Calculated properties

CsRbPb2I6 [P4/mmm] by PET-MAD-S 1.6 (machine-learned potential) (remark: without LO-TO splitting) => highest-frequency Γ mode without LO–TO splitting 123 cm^-1
1T-platinum(IV) sulfide by rev-vdW-DF2 => arithmetic mean of the Voigt and Reuss shear moduli 39.56 GPa, polycrystalline Young's modulus (Hill) 94.73 GPa, C11 209.8 GPa, C12 62.64 GPa, C13 29.34 GPa
FeNi4Ru3 [R-3m], at 5 GPa by RPBE => net spin moment 0.57 μB/atom
Pb2ZrTiO6 [P4mm] by revTPSS => cell volume per atom 13.6 Å3/atom
Cs2F3GaI3Tl [R3m] by HSE06@PBE => calculated minimum vertical band gap 1.993 eV
Hg5Se4Te [I-4m2], +1.5% uniaxial strain along [100] by Stillinger-Weber (force field) => energy relative to the unstrained structure 0.953 meV per atom, tension-positive uniaxial stress 0.705 GPa
zinc telluride by DFT-r2SCAN => compression modulus 50 GPa [experimental value: bulk modulus = 51 GPa (zincblende)]
GeIn2O8Zn3 [Cm] by SevenNet-0 (machine-learned potential) => formation energy from the elements -1.56 eV atom⁻¹
molybdenum monoboride [Cmcm], on the lattice of CrB by DFT-PBE => density of states within about 0.2 eV of the Fermi energy 0.322 states/eV per atom, average Fermi velocity 7.557 10⁵ m/s
Ag2Cu3NiSn2 [Pm], +1.5% biaxial strain in the (100) plane by PET-OMat-S (machine-learned potential) => cell volume per atom 16.0 Å3/atom
C7Si [P3m1] by PET-OMAD-S (machine-learned potential) => C44 293.1 GPa, Poisson's ratio (Hill) 0.129, estimated Vickers hardness (empirical correlation) 49.23 GPa, vL (polycrystal) 14.89 km s⁻¹, transverse sound velocity vt of the polycrystalline aggregate 9.716 km s⁻¹, elastic Debye temperature θD 1678 K
CSi7 [P-43m], +0.8% biaxial strain in the (111) plane by optB88-vdW => density of states within about 0.2 eV of the Fermi energy 0.039 states/eV per atom
Bi4Cu7Mn [Amm2] by SevenNet-l3i5 (machine-learned potential) (remark: doubtful: it relaxed to a cell whose proportions differ from the given one's by over 8%) => cell volume per atom 18.4 Å3/atom
RbGeBr2I [P4/mmm] by PET-OMAD-S (machine-learned potential) => C44 7.11 GPa
ordered Sn0.5Ge0.25Si0.25 [P-4m2], -1% biaxial strain in the (001) plane by PBE+D3(BJ) => cell volume per atom 27.9 Å3/atom
Ba2ScTaO6 [P4/mmm] by DFT-PBE => cell volume per atom 14.3 Å3/atom
VWO4 [I-4m2] by DFT-PBEsol => compression modulus 211 GPa
monoclinic Cu6Sn5, +2% biaxial strain in the (001) plane by DFT-PBEsol => lattice parameter a 11.11 Å, lattice parameter b 7.406 Å, unit cell dimension c 9.618 Å, theoretical density 8.282 g/cm³, ⟨dNN⟩ 2.598 Å, shortest Sn–neighbor distance in the first coordination shell 2.632 Å [experimental value: Cu6Sn5 (C2/c): a = 11.022, b = 7.282, c = 9.827 Å (on the paper's own axes); unstrained Cu6Sn5 (η, P63/mmc): density = 8.28 g/cm³ (298 K)]
Cu2Fe2AsSb [P4mm] by DFT-PBE => formation energy from the elements 0.00 eV atom⁻¹
CO8Si2Sn [C2] by SevenNet-0 (machine-learned potential) (remark: without LO-TO splitting) => highest-frequency Γ mode without LO–TO splitting 1125 cm^-1
CsH4KO5S [Cm] by PBEsol+D3(BJ) => calculated bandgap 3.70 eV
In8P3As2Sb3 [Pm], -1.5% biaxial strain in the (100) plane by SevenNet-0 (machine-learned potential) => energy relative to the unstrained structure 2.824 meV per atom, mean in-plane stress σ∥ (positive = tensile) -0.997 GPa
Mg3Co5O8 [P3m1] by rigid-ion Morse (force field) (remark: not the ground state) => C44 39.92 GPa, Poisson's ratio (Hill) 0.375, vL (polycrystal) 6.117 km s⁻¹, transverse sound velocity vt of the polycrystalline aggregate 2.737 km s⁻¹, elastic Debye temperature θD 401.3 K
NbO8TiW2 [Pmmm], +3% uniaxial strain along [010] by MACE-MPA-0 (machine-learned potential) (remark: doubtful: it relaxed to a cell whose proportions differ from the given one's by over 8%) => cell volume per atom 12.3 Å3/atom
Hf2Zr2NbN5 [R3m], -3% biaxial strain in the (0001) plane by SevenNet-0 (machine-learned potential) => cell volume per atom 11.6 Å3/atom
GeSi3O8 [C2/m], +1% biaxial strain in the (001) plane, other dimensions held by DFT-PBEsol => conduction-band effective mass 0.42 m_0
Se4Ti5 [I4/m] by DFT-r2SCAN => density of states within about 0.2 eV of the Fermi energy 0.703 states/eV per atom
beta-tin monoselenide, +1% biaxial strain in the (010) plane by DFT (LDA) => cell volume per atom 25.7 Å3/atom [experimental value: unstrained SnSe (Fm-3m): volume = 27.27 Å³/atom (diffraction)]
MgZnAl4O8 [F-43m], -1% uniaxial strain along [001] by DFT-PBE => cell volume per atom 9.7 Å3/atom
Bi3Br3Ga [Pm-3m] by PET-OMat-S (machine-learned potential) => cell volume per atom 33.4 Å3/atom
O9SnSr3Ti2 [P4/mmm], +2.4% uniaxial strain along [100], other dimensions held by DFT-PBE => energy relative to the unstrained structure 5.898 meV per atom, tension-positive uniaxial stress 6.247 GPa
O2SnZn [I4mm] by DFT (LDA) => hole effective mass mh* harmonically averaged over directions 0.540 m_0, C11 133.0 GPa, C12 133.0 GPa, C13 56.85 GPa, C33 169.5 GPa